Computed values

Compound, Space group, System, Method, Remark, Result, expt.
ZrO2 (zirconia), "Pbcn, No. 60", -, GLLB-SC, -, harmonic average of the effective mass of holes over crystal directions 2.627 m₀, -
L12 ZnPt3, -, -, LDA, -, mean atomic volume 14.2 Å3/atom, volume = 14.75 Å³/atom (diffraction)
Nb2CB, "R-3m, No. 166", lattice fixed to that of Mo2CB, LDA, -, average DOS within approximately ±0.2 eV of the Fermi level 0.369 states/eV per atom; Fermi velocity averaged over the Fermi surface 5.185 10⁵ m/s, -
Hf4Zr2NbN7, C2/m, "+3% uniaxial strain along [001], other dimensions held", PBE, -, average DOS within approximately ±0.4 eV of the Fermi level 0.341 states/eV per atom; E(ε) − E(0) 12.78 meV per atom; σ_uniaxial (tensile > 0) 11.71 GPa, -
NaCl-type lithium hydride, -, +3% strain applied along the [110] axis, LDA, -, E(ε) − E(0) 2.296 meV per atom; σ_uniaxial (tensile > 0) 3.091 GPa, -
ZnAgMg2, "Fm-3m, No. 225", -, rev-vdW-DF2, -, C44 47.12 GPa; Poisson's ratio (Hill) 0.321, -
MgCd3S2Se2, P3m1, -, PBEsol+D3, -, harmonic average of the effective mass of holes over crystal directions 0.322 m₀; G_VRH 12.85 GPa; Hill-averaged Young's modulus 36.16 GPa; C11 83.20 GPa; C12 58.36 GPa, -
Sr3HfTi2O9, P4/mmm, -2.4% uniaxial strain along [001], r²SCAN, -, mean atomic volume 12.5 Å3/atom, -
Ag2KCl3, "Immm, No. 71", lattice fixed to that of KNa2Cl3, PBEsol, -, mean nearest-neighbour (NN) spacing 2.754 angstrom; average distance from the Ag site to its 6 nearest neighbors 2.848 angstrom, -
Al4P2AsSb, "Cm, No. 8", -, PBEsol, -, average distance from the Al site to its 4 nearest neighbors 2.467 angstrom, -
CaSrSn2O6, P4/mmm, -, LDA, -, electron effective mass 0.20 m₀, -
Ba2FeNbO6 (barium iron niobate), "P4/mmm, No. 123", biaxially strained by -1.5% in the (001) plane, PBEsol, not the ground state, unit-cell edge length a 3.931 angstrom; cell parameter along the c axis 8.371 angstrom; mass per unit volume 6.667 g cm⁻³; mean nearest-neighbour (NN) spacing 2.123 angstrom; shortest Fe–neighbor distance in the first coordination shell 1.966 angstrom; largest Fe–ligand distance in the first coordination shell 2.217 angstrom, -